With DFT (PBEsol), we obtain for galaxite (MnAl2O4) (remark: not the ground state; doubtful: two programs disagree under PBEsol) a second-order elastic constant C12 of 159.6 GPa, a Voigt-Reuss-Hill Poisson ratio ν_VRH of 0.320 and a polycrystalline P-wave velocity of 8.503 km s⁻¹. In experiments on MnAl2O4 (Fd-3m), the C12 is 164.8 GPa (single crystal, Brillouin scattering).

With DFT (r2SCAN), we obtain for tetragonal Ti-Fe-Ir compound Ti2FeIr (P4/mmm) a second-order elastic constant C12 of 110.4 GPa, a second-order elastic constant C13 of 125.7 GPa, a second-order elastic constant C33 of 314.9 GPa, a second-order elastic constant C44 of 89.60 GPa, a maximum atom-resolved spin moment of 1.767 μB and a Voigt-Reuss-Hill Poisson ratio ν_VRH of 0.285.

With DFT (PBEsol), we obtain for FeIr2 (P-3m1) a second-order elastic constant C12 of 181.6 GPa, a second-order elastic constant C13 of 140.3 GPa, a second-order elastic constant C33 of 587.4 GPa, a second-order elastic constant C44 of 161.9 GPa, a maximum atom-resolved spin moment of 2.368 μB and a Voigt-Reuss-Hill Poisson ratio ν_VRH of 0.239.

Calculations on MgPt2Ni (I4/mmm) with DFT (PBEsol) yield a second-order elastic constant C12 of 167.0 GPa, a second-order elastic constant C13 of 149.5 GPa, a second-order elastic constant C33 of 231.7 GPa, a second-order elastic constant C44 of 96.41 GPa, a maximum atom-resolved spin moment of 0.729 μB and a Voigt-Reuss-Hill Poisson ratio ν_VRH of 0.320.

Calculations on Ni2AuCu (I-4m2) with DFT (PBEsol) yield a second-order elastic constant C12 of 184.4 GPa, a second-order elastic constant C13 of 170.8 GPa, a second-order elastic constant C33 of 253.9 GPa, a second-order elastic constant C44 of 89.36 GPa, a maximum atom-resolved spin moment of 0.326 μB and a Voigt-Reuss-Hill Poisson ratio ν_VRH of 0.360.

Calculations on TiIrCoSi (F-43m) with DFT (PBEsol) (remark: not the ground state) yield a second-order elastic constant C12 of 210.9 GPa, a second-order elastic constant C44 of 110.7 GPa, a maximum atom-resolved spin moment of 1.458 μB, a Voigt-Reuss-Hill Poisson ratio ν_VRH of 0.358, a polycrystalline P-wave velocity of 5.649 km s⁻¹ and a polycrystalline shear wave velocity of 2.654 km s⁻¹.

Calculations on rhombohedral La-Fe compound LaFe (R-3m) with DFT (r2SCAN) (remark: doubtful: it relaxed to a cell whose proportions differ from the given one's by over 8%) yield a second-order elastic constant C12 of 20.90 GPa, a second-order elastic constant C13 of 11.80 GPa, a second-order elastic constant C33 of 18.03 GPa, a second-order elastic constant C44 of 11.96 GPa, a maximum atom-resolved spin moment of 2.673 μB and a Voigt-Reuss-Hill Poisson ratio ν_VRH of 0.261.

Calculations on trigonal Ir-Rh-Co-Cu compound IrRhCoCu (P3m1) with DFT (PBEsol) yield a second-order elastic constant C12 of 179.9 GPa, a second-order elastic constant C13 of 145.0 GPa, a second-order elastic constant C33 of 422.5 GPa, a second-order elastic constant C44 of 73.42 GPa, a maximum atom-resolved spin moment of 1.847 μB and a Voigt-Reuss-Hill Poisson ratio ν_VRH of 0.310.

Calculations on tetragonal Mo-Fe-Pt-Ni compound MoFePtNi (I-4m2) with DFT (PBEsol) yield a second-order elastic constant C12 of 233.0 GPa, a second-order elastic constant C13 of 195.8 GPa, a second-order elastic constant C33 of 424.8 GPa, a second-order elastic constant C44 of 143.4 GPa, a maximum atom-resolved spin moment of 2.000 μB and a Voigt-Reuss-Hill Poisson ratio ν_VRH of 0.310.

Calculations on cubic Mn-Ir-Co-Al compound MnIrCoAl (F-43m) with DFT (PBEsol) yield a second-order elastic constant C12 of 189.2 GPa, a second-order elastic constant C44 of 151.8 GPa, a maximum atom-resolved spin moment of 2.894 μB, a Voigt-Reuss-Hill Poisson ratio ν_VRH of 0.300, a polycrystalline P-wave velocity of 5.787 km s⁻¹ and a polycrystalline shear wave velocity of 3.092 km s⁻¹.

With DFT (PBEsol), we obtain for trigonal Co-Pd-Ni compound CoPdNi2 (P3m1) a second-order elastic constant C12 of 166.1 GPa, a second-order elastic constant C13 of 140.4 GPa, a second-order elastic constant C33 of 374.7 GPa, a second-order elastic constant C44 of 63.56 GPa, a maximum atom-resolved spin moment of 1.859 μB and a Voigt-Reuss-Hill Poisson ratio ν_VRH of 0.331.

With DFT (PBEsol), we obtain for RhCo2Ni (P4mm) a second-order elastic constant C12 of 117.0 GPa, a second-order elastic constant C13 of 186.9 GPa, a second-order elastic constant C33 of 328.2 GPa, a second-order elastic constant C44 of 163.8 GPa, a maximum atom-resolved spin moment of 1.778 μB and a Voigt-Reuss-Hill Poisson ratio ν_VRH of 0.283.

With DFT (PBEsol), we obtain for tetragonal Ti-Co-Cu compound Ti2CoCu (P4mm) a second-order elastic constant C12 of 133.5 GPa, a second-order elastic constant C13 of 130.7 GPa, a second-order elastic constant C33 of 191.8 GPa, a second-order elastic constant C44 of 85.40 GPa, a maximum atom-resolved spin moment of 0.676 μB and a Voigt-Reuss-Hill Poisson ratio ν_VRH of 0.334.

With DFT (PBEsol), we obtain for rhombohedral Cr2GaN (chromium gallium nitride) (R3m) a second-order elastic constant C12 of 124.4 GPa, a second-order elastic constant C13 of 155.4 GPa, a second-order elastic constant C33 of 364.7 GPa, a second-order elastic constant C44 of 83.44 GPa, a Voigt-Reuss-Hill Poisson ratio ν_VRH of 0.321 and a polycrystalline P-wave velocity of 6.420 km s⁻¹.

With DFT (PBEsol), we obtain for tetragonal W-Fe-Ni compound WFe2Ni (I-4m2) a second-order elastic constant C12 of 218.2 GPa, a second-order elastic constant C13 of 218.2 GPa, a second-order elastic constant C33 of 373.4 GPa, a second-order elastic constant C44 of 170.4 GPa, a maximum atom-resolved spin moment of 1.786 μB and a Voigt-Reuss-Hill Poisson ratio ν_VRH of 0.303.

Calculations on cubic TiMn2Sb (titanium manganese antimonide) (Fm-3m) with DFT (r2SCAN) (remark: doubtful) yield a second-order elastic constant C12 of 95.87 GPa, a second-order elastic constant C44 of 76.73 GPa, a maximum atom-resolved spin moment of 3.458 μB, a Voigt-Reuss-Hill Poisson ratio ν_VRH of 0.358, a polycrystalline P-wave velocity of 4.432 km s⁻¹ and a polycrystalline shear wave velocity of 2.083 km s⁻¹.

Calculations on cubic Hf-Nb-Mn compound HfNbMn2 (Fm-3m) with DFT (PBEsol) yield a second-order elastic constant C12 of 117.5 GPa, a second-order elastic constant C44 of 54.13 GPa, a maximum atom-resolved spin moment of 0.291 μB, a Voigt-Reuss-Hill Poisson ratio ν_VRH of 0.331, a polycrystalline P-wave velocity of 5.321 km s⁻¹ and a polycrystalline shear wave velocity of 2.672 km s⁻¹.